First-principles data

Compound  Symmetry  System  Method  Volume [Å³ per atom]  expt.
Cd6Se3TeS2  P31m  -  Stillinger-Weber (force field)  27.6  -
Pt  -  (111) plane strained biaxially by +0.75%  GFN1-xTB (tight binding)  17.2  unstrained Pt (Fm-3m): volume = 15.09 Å³/atom (diffraction)
orthorhombic Zn5Zr  Cmmm, #65  -  HISS  16.0  -
tetragonal ordered Ba0.5Sr0.5Te  P4/mmm, #123  -  PBEsol  39.1  -
TiIr7  Fm-3m  -1% biaxial strain in the (001) plane  HSE06  13.9  -
TiBr2  R3m  -  optB88-vdW  23.3  -
tetragonal BaFr2Cl4  I4/mmm, #139  -  MS0  45.3  -
hexagonal SrLiP  P-6m2, #187  -  SG4  21.8  -
orthorhombic Sn3InLa6  Pmm2, #25  -  PBEsol  30.9  -
Cr3Si-type RhNb3  -  (111) plane strained biaxially by +1%  r2SCAN  17.2  unstrained RhNb3 (Pm-3n): volume = 16.73 Å³/atom (diffraction)
orthorhombic ordered Ta0.5Nb0.5As0.25P0.75  Pmm2, #25  -  PBEsol  15.9  -
monoclinic WLuO4  P2/c, #13  at a pressure of 5 GPa  PET-OMAD-S (machine-learned potential)  11.9  -